Calculated properties

ScGe3 (#63), point defect V_{Ge} (q = 0) (site 3 of 3), 32-atom cell
functional: HISS
density of states within about 0.4 eV of the Fermi energy: 0.285 states/eV per atom

Mg2HfFeRh4 (#123)
functional: DFT (PBEsol)
calculated energy gap: 0.0 eV

PuGe3 (111) (#221), 7.2 Å film
functional: DFT (PBEsol)
remark: not the ground state
γ_surf: 1.1 J/m^2

Al2Cu (#11)
functional: r2SCAN+D4
atomic volume: 14 Å3/atom
expt.: Al2Cu (I4/mcm): volume = 14.96 Å³/atom (diffraction)